First-principles data

r²SCAN-L run on Al3Mg3O14Si2Ta (space group P321) finished: V/N = 10.6 Å3/atom
r²SCAN run on Cr3Nb7 (space group C2/m) finished: mean distance d_avg of the 8 nearest atoms from the Cr site = 2.735 Å
HSE run on Mo2TiPtSe8 (space group P2/m), at 2 GPa finished: D(E) averaged from about 0.4 eV below to about 0.4 eV above EF = 0.389 states/eV per atom
GFN1-xTB (tight binding) run on GeSi5Sn6 (space group P3m1) finished: V/N = 27.6 Å3/atom
optB88-vdW run on Co2Ni2Cu3 (space group Imm2), at 16 GPa finished: D(E) averaged from about 0.2 eV below to about 0.2 eV above EF = 1.012 states/eV per atom, DOS spin polarization near EF = -66.58 %, largest on-site spin moment = 1.458 μB
r²SCAN+D3(BJ) run on Al6TeSe2S3 (space group P3m1) finished: E_f = -0.82 eV per atom
r²SCAN run on KNaTl2Cl8 (space group I-4) finished: computed smallest direct gap = 2.605 eV
HSE run on CdTe2Tl2 (space group P21/m) finished: computed smallest direct gap = 0.480 eV
r²SCAN run on CuLa2Ni4Si3 (space group P-4m2), ε_biax = -0.5% in the (110) plane finished: D(E) averaged from about 0.2 eV below to about 0.2 eV above EF = 0.642 states/eV per atom, E_strained − E_unstrained = 0.172 meV per atom, average in-plane stress (tensile positive) = -0.475 GPa
r²SCAN run on chromium aluminum carbide (space group R3m) finished: elastic modulus C13 = 113.2 GPa, elastic modulus C33 = 388.0 GPa, elastic modulus C44 = 144.2 GPa, Poisson's ratio (Voigt–Reuss–Hill average) = 0.210, polycrystalline longitudinal sound velocity = 8.562 km s⁻¹, polycrystalline shear wave velocity = 5.187 km s⁻¹ [experimental value: Cr2AlC (211 MAX phase, P63/mmc): transverse speed of sound = 4770 m/s; Cr2AlC (P63/mmc): Poisson's ratio = 0.2, longitudinal speed of sound = 8000 m/s (approximate, from two later studies)]
GW (G₀W₀@PBE) run on hydrophilite (calcium chloride) finished: computed VBM–CBM gap = 8.66 eV [experimental value: band gap = 10.5 eV (single crystal, XPS and quantum yield)]
PET-OMat-S+D3(BJ) (machine-learned potential) run on Bi3SbSeTe5 (space group R3m), +3% biaxial strain in the (0001) plane finished: E_strained − E_unstrained = 8.663 meV per atom, average in-plane stress (tensile positive) = 1.406 GPa
MACE-MPA-0 (machine-learned potential) run on Ge2Si7Sn5 (space group R3m), external pressure of 4 GPa finished: V/N = 24.5 Å3/atom
SevenNet-0 (machine-learned potential) run on Ba2Ag2ZrSe4S (space group Cm) finished: V/N = 27.1 Å3/atom
GGA-PBEsol run on CdCsGaP2 (space group C2/m) finished: V/N = 27.6 Å3/atom
PET-MAD-S 1.6 (machine-learned potential) run on Li2InICl2 (space group I-42m) finished: V/N = 26.7 Å3/atom
r²SCAN run on CoMn5 (space group Pmmm) finished: V/N = 10.4 Å3/atom
vdW-DF-cx run on Cs2MnF6 (space group P-3m1) finished: magnetization M = 0.33 Bohr magnetons per atom
r²SCAN run on Al2As5Ga3 (space group I-4m2) finished: V/N = 22.8 Å3/atom
GGA-PBEsol run on Hf3Rh4V (space group I4/mmm) finished: V/N = 16.1 Å3/atom
r²SCAN run on BiCsSr (space group P4/nmm), external pressure of 3 GPa finished: V/N = 43.6 Å3/atom
TPSSh run on tantalum pentoxide (space group C2/m), external pressure of 12 GPa finished: computed VBM–CBM gap = 3.12 eV [experimental value: Ta2O5 (phase not stated) at ambient pressure: band gap = 4.0 eV]
r²SCAN run on In3AlNSb3 (space group P3m1), on the lattice of In3AlNAs3 finished: mean distance to the closest neighbouring atom = 2.395 Å, mean distance d_avg of the 4 nearest atoms from the Sb site = 2.577 Å
r²SCAN+SOC run on Ge3Pt4SiZr4 (space group Pm) finished: D(E) averaged from about 0.4 eV below to about 0.4 eV above EF = 0.252 states/eV per atom
PET-OMat-S (machine-learned potential) run on CdPbSe3Zn (space group P3m1) finished: lowest zone-center optical phonon frequency (negative if imaginary) = 11.85 1/cm
GGA-PBEsol run on Fe5GaIn2 (space group P4/mmm), external pressure of 20 GPa (remark: doubtful: it relaxed to a cell whose proportions differ from the given one's by over 8%) finished: magnetization M = 0.93 Bohr magnetons per atom
HSE run on Sc3Ag3Te2Se4 (space group C2/m), +3.38% shear strain between [001] and [010] finished: mean distance to the closest neighbouring atom = 2.744 Å, distance from selenium to the closest atom in its first coordination shell = 2.668 Å, longest center-to-vertex distance in the Se coordination polyhedron = 3.055 Å
r²SCAN run on BiGeScTe4, two-dimensional crystal, in-plane εxx = εyy = +0.5% finished: electron effective mass m* = 0.51 mₑ
PET-OMat-S (machine-learned potential) run on CdMg3S4 (space group P-43m) finished: V/N = 23.8 Å3/atom
BLYP run on NbW4Co5 (space group P4/mmm) finished: D(E) averaged from about 0.2 eV below to about 0.2 eV above EF = 1.369 states/eV per atom
B3PW91 run on Ca2Si3O8 (space group C2/m), -0.5% biaxial strain in the (001) plane finished: E_onset (α = 10 μm⁻¹) = 8.160 eV, reflectivity at 589 nm = 6.707 %, 589 nm refractive index = 1.699, imaginary refractive index (589 nm) = 0.000, 193 nm refractive index = 1.855, imaginary refractive index (193 nm) = 0.000
evGW@r²SCAN run on BaTi2O5 (space group Pnma), -0.75% biaxial strain in the (100) plane finished: computed VBM–CBM gap = 5.58 eV [experimental value: BaTi2O5 (C2): optical gap = 3.4 eV (roughly, at an unstated temperature, from the optical absorption edge, on a single crystal)]